Calculated properties

| compound | symmetry | functional | result | experiment |
|---|---|---|---|---|
| orthorhombic palladium diselenide | Pbca, orthorhombic | AM05 | cell parameter a 5.720 Å; b-axis lattice constant 5.861 Å; unit-cell parameter c 8.058 Å | a = 5.72, b = 5.8, c = 7.67 Å (diffraction, on the paper's own axes) |
| spinel manganese thiochromite | Fd$\bar{3}$m, cubic | revPBE | calculated direct band gap 0.87 eV | - |
| rock-salt yttrium nitride | Fm$\bar{3}$m, cubic | LAK | cell volume per atom 15.0 Å3/atom | volume 14.50 Å³/atom (diffraction) |
| spinel manganese ferrite | Fd$\bar{3}$m, cubic | PBE0 | static dielectric constant κ 18.2 | static permittivity 15 (jacobsite, mineral, radio to microwave frequency) |
| portlandite (calcium hydroxide) | - | vdW-DF2 | cell volume per atom 11.5 Å3/atom | volume 10.97 Å³/atom (298 K, diffraction) |
| B2 MgAg | Pm$\bar{3}$m, cubic | revTPSS | cell parameter a 3.291 Å | a = 3.287 Å (CsCl type (B2)) |
| YCo$_3$B$_2$ | P6/mmm, hexagonal | BLYP | cell volume per atom 11.3 Å3/atom | volume 11.01 Å³/atom (diffraction) |
| rock-salt NaBr | Fm-3m | PBE+D3 | cell volume per atom 25.6 Å3/atom | volume 26.64 Å³/atom (diffraction) |